LDA run on CuSnAsS4 (Imma), neutral Cu-on-Sn antisite, 28-atom cell (remark: doubtful) finished: net spin moment of the cell = 0.274 μB, largest spin moment on one atom = 0.050 μB
LDA run on 3R-InSe, substitutional Ir impurity at the In site (site 2 of 2), 1 out of 14 (remark: doubtful: the moment doesn't fit the electron count, so bands are partly filled on this k-mesh) finished: net spin moment of the cell = 0.792 μB, largest spin moment on one atom = 0.367 μB
r2SCAN run on NbWCo6 (P-6m2), Pd substituting for Co (site 1 of 2), 1 in 18 (remark: doubtful) finished: net spin moment of the cell = 7.766 μB
r2SCAN run on tetragonal RuAl2 (I4/mmm), substitutional As impurity at the Al site, 1 out of 18 finished: net spin moment of the cell = 2 μB, largest spin moment on one atom = 0.246 μB
r²SCAN+rVV10 run on monoclinic Mg5Zn3O8 (P2/m), substitutional Ag impurity at the Mg site (site 3 of 3), 1 out of 10 finished: net spin moment of the cell = 1 μB, largest spin moment on one atom = 0.428 μB
r2SCAN run on rhombohedral BaB2VO6 (R-3), substitutional Si impurity at the B site, 1 out of 8 finished: net spin moment of the cell = 5 μB
HSE06 run on tetragonal LiCaN (P4_2/mmc), neutral N vacancy defect, periodic cell with 24 atoms (remark: doubtful) finished: net spin moment of the cell = 1 μB
r2SCAN run on trigonal MgH6Cu3O6Cl2 (P-3m1), neutral Cl self-interstitial, periodic cell with 36 atoms finished: net spin moment of the cell = 5 μB, largest spin moment on one atom = 0.594 μB
PBEsol run on stannite Cu2ZnGeS4 (I-42m), Cd substituting for Ge, 1 in 4 (remark: doubtful: the moment doesn't fit the electron count, so bands are partly filled on this k-mesh) finished: net spin moment of the cell = 0.527 μB, largest spin moment on one atom = 0.033 μB
r2SCAN run on cubic perovskite BaSnO3, substitutional Lu impurity at the Sn site, 1 out of 8 (remark: doubtful) finished: net spin moment of the cell = 0.325 μB, largest spin moment on one atom = 0.028 μB
HISS run on hexagonal MnCoGe (P6_3/mmc) finished: net spin moment of the cell = 55.02 μB, largest spin moment on one atom = 3.899 μB [measured: ordered moment 2.4 μB (hexagonal Ni2In-type, for Mn, NMR)]
SCAN+rVV10 run on MnCr2O8, neutral Mn-on-Cr antisite in a sheet, 33-atom cell finished: net spin moment of the cell = 10 μB, largest spin moment on one atom = 2.703 μB
r2SCAN run on monoclinic Cu2Al2S3Te (C2), substitutional Sb impurity at the Te site, 1 out of 4 finished: net spin moment of the cell = 1 μB, largest spin moment on one atom = 0.199 μB
r2SCAN run on åkermanite-type Sr2CuSi2O7, substitutional Li impurity at the Cu site, 1 out of 4 finished: net spin moment of the cell = 4 μB, largest spin moment on one atom = 0.841 μB
r²SCAN+D3(BJ) run on zinc-blende HgSe (F-43m), Ir substituting for Hg, 1 in 16 (remark: doubtful: the moment doesn't fit the electron count, so bands are partly filled on this k-mesh) finished: net spin moment of the cell = 2.037 μB, largest spin moment on one atom = 1.004 μB
r²SCAN+D3(BJ) run on rhombohedral In6AlP5Sb2 (R3m), neutral In vacancy defect (site 1 of 6), periodic cell with 42 atoms (remark: doubtful) finished: net spin moment of the cell = 1 μB